Calculated properties

rhombohedral LiBiTc2O6 [#148] was studied in r²SCAN, where its atomic volume equals 11.6 A^3/atom.
Within r2SCAN+rVV10, RaBa2Br6 [Immm] is found to have an atomic volume of 38.4 A^3/atom.
Within r2SCAN+rVV10, monoclinic BiAuBr6 [#15] is found to have an atomic volume of 31.0 A^3/atom. When BiAuBr6 (P-1) is measured, the volume is 31.30 Å³/atom (diffraction).
Within r2SCAN+rVV10, rhombohedral LuAuO2 [#166] is found to have an atomic volume of 15.4 A^3/atom.
Within r²SCAN, tetragonal Li2ZrWN4 [#82] is found to have an atomic volume of 13.3 A^3/atom.
Within r2SCAN+rVV10, LaMg3Sb3 [P63/mmc] is found to have an atomic volume of 30.9 A^3/atom.
orthorhombic hydrogen iodide (HI) [#36] was studied in HSE06+D3, where its atomic volume equals 28.1 A^3/atom. When HI (C2/c) is measured, the volume is 28.91 Å³/atom (diffraction).
Within HSEsol, BaPb2F6 [P-62m] is found to have an atomic volume of 15.9 A^3/atom.
hexagonal KBi2 [#194] was studied in PBE, where its atomic volume equals 37.0 A^3/atom.
Within r²SCAN, CsTiTe2 [C2/c] is found to have an atomic volume of 42.8 A^3/atom.
cubic Cu3Al4ZrO12 [#204] was studied in r²SCAN, where its atomic volume equals 8.8 A^3/atom.
Within PBE, cubic LiYPdPb [#216] is found to have an atomic volume of 20.1 A^3/atom.
cubic DyRh4Tl3 [#229] was studied in r²SCAN, where its atomic volume equals 17.9 A^3/atom.
monoclinic silicon monoarsenide was studied in r2SCAN+rVV10, where its atomic volume equals 22.9 A^3/atom.
Within r²SCAN, orthorhombic LaEuO2I2 [#51] is found to have an atomic volume of 26.7 A^3/atom.
Within r²SCAN, tetragonal FeNiP [#129] is found to have an atomic volume of 11.4 A^3/atom.